Simulation summary

crystal & symmetry & system & functional & volume [Å³ per atom] & measured \\
\hline
Au$_{2}$Cu$_{2}$Mo & P-3m1, #164 & - & EAM (force field) & 15.3 & - \\
HgZnAg$_{8}$Ba$_{2}$ & P-6m2, #187 & - & DFT-HSE06 & 23.5 & - \\
LN-type zinc tin trioxide & - & - & DFT-r2SCAN & 11.2 & - \\
La2C2N4ClF & Pm & - & vdW-DF2 & 16.2 & - \\
ZnHg$_{2}$CdSTe$_{3}$ & Amm2, #38 & - & DFT-r2SCAN & 31.1 & - \\
Ga₄TeSeS₂ & Cm & - & HSE06+D3 & 25.4 & - \\
NiAuSb$_{2}$ & P-3m1, #164 & - & vdW-DF-C09 & 20.5 & - \\
ordered Rb$_{0.5}$Li$_{0.5}$Br & P4/nmm, #129 & - & DFT-HSE06 & 31.5 & Rb0.5Li0.5Br (Cmcm): volume = 31.56 Å³/atom (diffraction) \\
HgPb$_{2}$SeTe$_{2}$ & P1, #1 & - & DFT-HSE06 & 33.0 & - \\
Al$_{2}$GaP$_{3}$ & Imm2, #44 & - & DFT-r2SCAN & 20.4 & - \\
Al3GaN4 & P-43m & - & DFT-PBEsol & 10.7 & - \\
TaRhPdAg & Pmmm & - & PET-MAD-S 1.6 (machine-learned potential) & 15.6 & - \\
HfSiC2 & R3m & - & PBE0 & 13.0 & - \\
zirconium disulphide & R-3m, #166 & - & vdW-DF-cx & 22.8 & - \\
Ge3P4 & P-43m & - & DFT (LDA) & 19.3 & - \\
Ag$_{5}$Sr & P6/mmm, #191 & - & AM05 & 21.0 & volume = 21.29 Å³/atom (diffraction) \\
ScAlF6 & R-3 & - & DFT-r2SCAN & 12.9 & - \\
Zr$_{2}$Se & P6$_{3}$/mmc, #194 & (11-20) in-plane biaxial strain of +0.5% & DFT-HSE06 & 21.7 & unstrained Zr2Se (Pnnm): volume = 19.98 Å³/atom (diffraction) \\
HfNbP2 & R3m & - & DFT-r2SCAN & 17.0 & - \\
AcOH & R-3m, #166 & - & MACE-MPA-0 (machine-learned potential) & 18.2 & - \\
AlNi$_{2}$Sc & P6$_{3}$/mmc, #194 & - & LAK & 14.9 & - \\
Al$_{2}$InNAs$_{2}$ & Imm2, #44 & (100) in-plane biaxial strain of -2.25% & PET-OMat-S (machine-learned potential) & 19.6 & - \\
SnZn$_{2}$Se$_{4}$ & P-42m, #111 & - & HISS+SOC & 25.4 & - \\
In$_{2}$Ga$_{3}$AsBi$_{4}$ & R3m, #160 & - & DFT (LDA) & 31.1 & - \\
LaAg3Ga & I4mm & - & DFT-PBEsol & 20.9 & - \\
Ti$_{4}$N$_{3}$ & Cmmm, #65 & ε_[010] = -0.75%, uniaxial & GFN1-xTB (tight binding) & 10.4 & - \\
BiLaO$_{4}$ & C2/c, #15 & - & DFT-r2SCAN & 14.9 & - \\
SnCuTi$_{2}$ & P4/mmm, #123 & - & DFT-r2SCAN & 16.4 & - \\
Mg$_{2}$CaTe$_{3}$ & Immm, #71 & - & DFT-r2SCAN & 28.4 & - \\
mercuric molybdate & C2/c, #15 & (100) in-plane biaxial strain of +2.4% & MACE-MPA-0 (machine-learned potential) & 15.5 & unstrained HgMoO4 (C2/c): volume = 13.58 Å³/atom (diffraction) \\
ordered Cd$_{0.5}$Zn$_{0.5}$O & Pmc2$_{1}$, #26 & - & DFT-r2SCAN & 13.9 & - \\
magnesium metastannate & P2$_{1}$/m, #11 & ε_[010] = -0.8%, uniaxial & rigid-ion Morse (force field) & 13.0 & - \\